Calculated properties

Compound; Space group; Case; Theory; Atomic volume [A^3/atom]; experimental value
indium monotelluride; P6̄m2, No. 187; -; r2SCAN+D4; 36; InTe (Fm-3m): volume 29.22 Å³/atom (diffraction)
Ti₂NbVO₈; Immm, No. 71; -; GGA-PBEsol; 11; -
V2TaNbO8; Immm; -; GGA-PBE; 11; -
Ti₃Co₅; Im3̄m, No. 229; -; GGA-PBEsol; 12; -
BaYCuCoO₅; P4mm, No. 99; -; CHGNet 0.3.0 (machine-learned potential); 13; -
LaZn3Si2; P6/mmm; -; GGA-PBE; 19; -
Ba2SnPbO6; P4/mmm; -; SevenNet-0 (machine-learned potential); 16; -
titanium mononitride; P6₃/mmc, No. 194; +2% [112̄0] uniaxial strain; GFN1-xTB (tight binding); 10; unstrained TiN (Fm-3m): volume 9.51 Å³/atom (diffraction)
MgVAsO6; Cm; -0.75% uniaxial strain along [001]; PET-MAD-S 1.6 (machine-learned potential); 12; -
MnNiSe₂; P3̄m1, No. 164; under 2.5 GPa; GGA-PBEsol; 15; -
Zr₂MoN₃; P3̄m1, No. 164; -0.8% [0001] uniaxial strain; PET-OMat-S (machine-learned potential); 11; -
ZrMoN2; P-3m1; -; MACE-MPA-0 (machine-learned potential); 11; -
In₂Ga₂As₃Sb; P3m1, No. 156; -; GFN1-xTB (tight binding); 27; -
CuGeO₂; P4/nmm, No. 129; -; rVV10; 15; -
cementite (iron carbide); Pnma, No. 62; -; r²SCAN; 10; volume 9.67 Å³/atom (140 K, diffraction)
Ga₅AlN₆; R3, No. 146; +1% [0001] uniaxial strain; GGA-PBEsol; 11; -
ZrNbN2; R-3m; -; GGA-PBEsol; 11; -
BaMn₂Ga₂O₆; I4̄2m, No. 121; -; PBE+U; 18; -
Sn₄Ge₃C; P4̄3m, No. 215; -; GFN1-xTB (tight binding); 24; -
InAlSb₂; P4̄m2, No. 115; -; r2SCAN+D3(BJ); 31; -
Mg2GdCd5; Cmcm; -; PBE+U; 24; -
Ni₄PtSi₃; R3, No. 146; -; MACE-MPA-0 (machine-learned potential); 12; -
Ni₇AuIn₄; P6̄m2, No. 187; -; GGA-PBEsol; 14; -
zinc-blende GaAs; F-43m; -0.75% biaxial strain in the (001) plane; GGA-PBE; 24; unstrained GaAs (F-43m): volume 22.59 Å³/atom (diffraction)
Ba₃WS₆; Fm3̄m, No. 225; under 4.5 GPa; PET-OMAD-S (machine-learned potential); 26; -
YGa₃; Pm3̄m, No. 221; -; DFT-LDA; 18; -
VNiSi; F-43m; -; rSCAN; 13; -
zinc(II) oxide; F4̄3m, No. 216; +1.5% [111] uniaxial strain; GGA-PBEsol; 12; unstrained ZnO (P63mc): volume 11.90 Å³/atom (293 K, diffraction)
CdZn₂S₃; I4̄m2, No. 119; -2% (001) biaxial strain; GGA-PBE; 22; -
zirconium(IV) sulfide; I4₁/amd, No. 141; -; DFT-LDA; 22; -
Hg₃S₂Se; P3m1, No. 156; under 3 GPa; PBEsol+U; 25; -
SnGeSiN₄; P2₁/m, No. 11; -3% (001) biaxial strain; MACE-MPA-0+D3(BJ) (machine-learned potential); 13; -